Simulation summary

formula, symmetry, case, theory, remark, result, experimental value
hexagonal Si2W, -, -0.8% uniaxial strain along [11-20], N12, without LO-TO splitting, highest phonon wavenumber at q = 0 (without LO–TO splitting) 425 cm^-1, "Si2W (I4/mmm): highest zone-centre phonon 450 cm⁻¹ (film, Raman scattering)"
molybdenum tantalum selenide (MoTaSe4), "P-6m2, No. 187", on the lattice of MoVSe4, HSE06+D3(BJ), -, calculated electronic band gap 0.00 eV, -
CoAl2 intermetallic, "Fm-3m, No. 225", -, MACE-MPA-0 (machine-learned potential), -, cell volume per atom 14.8 Å³ per atom, -
hafnium niobium vanadium carbide (HfNb2VC4), "I4/mmm, No. 139", -, r2SCAN, -, D(E) averaged from about 0.2 eV below to about 0.2 eV above EF 0.376 states/eV per atom, -
Zr4PdPt, P4/mmm, -, PBEsol, -, bulk modulus B0 143 GPa, -
ordered ZnSe0.25Te0.75, "Pmm2, No. 25", -, PET-MAD-S 1.6+D3(BJ) (machine-learned potential), -, cell volume per atom 26.5 Å³ per atom, -
MoPt3, Pm-3m, -, PBEsol, -, cell volume per atom 15.1 Å³ per atom, -
Nb5Ni intermetallic, "Cmmm, No. 65", +1% biaxial strain in the (001) plane, r2SCAN, without LO-TO splitting, highest phonon wavenumber at q = 0 (without LO–TO splitting) 247 cm^-1, -
scandium yttrium oxide (Sc3YO6), "R-3, No. 148", -, r2SCAN+D3(BJ), -, "wavenumber of the lowest-lying optical phonon at the Brillouin zone centre (negative if imaginary) 95.41 cm^-1; mean clamped-ion dielectric constant 4.183; n_avg (long-wavelength limit, mean over directions) 2.045; birefringence (ne − no) 0.018", -
vacancy-ordered double perovskite Cs2HfI6, -, -, PBEsol, without LO-TO splitting, highest phonon wavenumber at q = 0 (without LO–TO splitting) 151 cm^-1, -
silver copper gallium oxide (AgCuGa2O4), "P-6m2, No. 187", at 3 GPa, HSE06, -, wavenumber of the lowest-lying optical phonon at the Brillouin zone centre (negative if imaginary) 40.28 cm^-1, -
Ti5Cr intermetallic, "P4/mmm, No. 123", -, r2SCAN, -, density 4.978 g/cc; mean NN distance 2.720 Å; lattice parameter a 3.037 Å; c lattice constant 10.54 Å; average distance from the Ti site to its first coordination shell 2.955 Å, -